Ba1 Ni2 O8 V2 in R-3, #148 was studied in r2SCAN meta-GGA, where its volume equals 12.6 Å³ per atom. Measurements on it find a volume of 12.55 Å³/atom (diffraction).